Na3B7O12 (P-1): theory against experiment

Volume
- calculated, r2SCAN meta-GGA: 10.6 Å³/atom
- expt.: 10.55 Å³/atom (diffraction)